YIrAsO (P4/nmm), neutral N interstitial, 32-atom host supercell by r²SCAN+SOC -> electronic DOS in a window of about ±0.4 eV centered on the Fermi energy 0.210 states/eV per atom
K2NbCl6 (P4/mnc), neutral Nb vacancy, 36-atom host supercell by r²SCAN -> electronic DOS in a window of about ±0.4 eV centered on the Fermi energy 0.497 states/eV per atom
PdAg8 (I4/mmm), (100) surface, 8.6 Å film by HISS -> WF 3.99 eV
BiSbSe3 (Pmn21), nanosheet, 3-layer-thick film by r²SCAN+D3(BJ) (remark: doubtful) -> valence band maximum below the vacuum level 5.09 eV
Fr2VOF5 (I4mm), (100) surface, 9.5 Å thick film by PBEsol (remark: doubtful: the cell isn't fully relaxed) -> EA 4.74 eV
La2Sr2Zn (Fmmm) by r²SCAN -> electronic DOS in a window of about ±0.4 eV centered on the Fermi energy 1.196 states/eV per atom
NiAgCu2 (R-3m), (11-20) surface, 7.9 Å thick film by LDA -> calculated bandgap energy 0.00 eV
Sc2S (P63mc), neutral Sc vacancy (site 1 of 2), 24-atom host supercell by vdW-DF3-opt1 -> electronic DOS in a window of about ±0.4 eV centered on the Fermi energy 0.948 states/eV per atom
SrInBi2 (P4/mmm), neutral In vacancy, 32-atom cell, μi = μi(pure element) by PET-OMat-S (machine-learned potential) -> formation enthalpy 0.31 eV
Ca3BPO3 (P63/mmc) by r²SCAN -> lattice parameter a 5.052 angstrom, c lattice constant 11.87 angstrom
PdAl2 (Fm-3m), (110) surface, 18.7 Å thick film by PBEsol -> surface energy 1.43 J m⁻²
SnTiNb2S8, neutral Nb vacancy (site 1 of 2) in a sheet, 36-atom host supercell by HISS -> electronic DOS in a window of about ±0.4 eV centered on the Fermi energy 0.137 states/eV per atom
Sc2InS4 (I41/amd), neutral In vacancy, 28-atom cell, μi = μi(pure element) by PBEsol -> formation enthalpy -0.34 eV
Sc4AsTe3 (I4/mmm), I-for-Te substitution (site 1 of 2), 1/12 substitution by r²SCAN -> lattice parameter a 5.773 angstrom, c lattice constant 11.78 angstrom, average nearest-neighbor distance at the 6-coordinate dopant site 3.136 angstrom, relative variation of the volume per atom 0.591 %
CaMnFeSi2 (I-4m2) by HSEsol (remark: doubtful) -> B0 77 GPa
YScCu2 (P4/mmm), (110) surface, 7.0 Å thick film by PBEsol -> surface energy 1.32 J m⁻²
CuIn2Sn2 (C2/c), (110) surface, 11.2 Å thick film by PBEsol (remark: doubtful) -> electronic DOS in a window of about ±0.2 eV centered on the Fermi energy 0.410 states/eV per atom
Hf2SnSe6 (C2/m), neutral Se interstitial, 27-atom cell by rVV10 -> electronic DOS in a window of about ±0.4 eV centered on the Fermi energy 0.198 states/eV per atom
YbZnPb (P63mc), (10-10) surface, 12.2 Å thick film by LDA (remark: doubtful: it includes the strain energy of another functional's geometry) -> surface energy 1.27 J m⁻²
Cs2LiTlCl6 (Fm-3m), neutral Cs vacancy, 30-atom cell, μi = μi(pure element) by LDA (remark: doubtful: it includes the strain energy of another functional's geometry) -> formation enthalpy 6.37 eV
InSiTe3 (P-31m), Be-for-Te substitution, 1/18 substitution by DD-r²SCANH -> calculated maximum gap around the Fermi energy 0.611 eV, calculated electronic gap between occupied and empty levels 0.611 eV
Al2BP2As (P3m1), (11-20) surface, 5.5 Å film by TPSS -> WF 5.03 eV
SnPo (F-43m), (110) surface, 10.2 Å film by HSE06 -> valence band maximum below the vacuum level 5.06 eV
Y2C electride (R-3m), (10-11) surface, 12.2 Å film by WC -> WF 1.73 eV; vs observed: Y2C (R-3m): work function 2.9 eV (polycrystal, photoelectron spectroscopy)
YWN3 (Cmcm), (001) surface, 12.0 Å film by WC -> calculated bandgap energy 1.48 eV
NiAs-type TiSe (P63/mmc), Nb substituting for Ti, 1 in 18 by TM (remark: doubtful: it includes the strain energy of another functional's geometry) -> ΔE_sub 0.89 eV
MgTiNi (P4/nmm), (100) surface, 6.0 Å thick film by EAM (force field) -> surface energy 1.14 J m⁻²
CaCu3O4 (Pm-3n) by HSEsol -> electronic DOS in a window of about ±0.4 eV centered on the Fermi energy 0.309 states/eV per atom
Co8PdS8 (I4/mmm), Zn substituting for Co, 1 in 16 by MACE-MPA-0 (machine-learned potential) -> ΔE_sub 0.91 eV
K2NaTiOF5 (I4mm) by HSE06 -> enthalpy of formation -3.18 eV/atom
MgSc2SnSi (Pmc21) by r²SCAN -> spectral reflectance at 589 nm 50.75 %, RI at 589 nm 3.124, extinction coefficient κ (λ = 589 nm) 2.892, RI at 193 nm 1.343, extinction coefficient κ (λ = 193 nm) 2.432
Hf2NbVN4 (Cm) by r²SCAN -> shortest nearest-neighbor distance 2.088 angstrom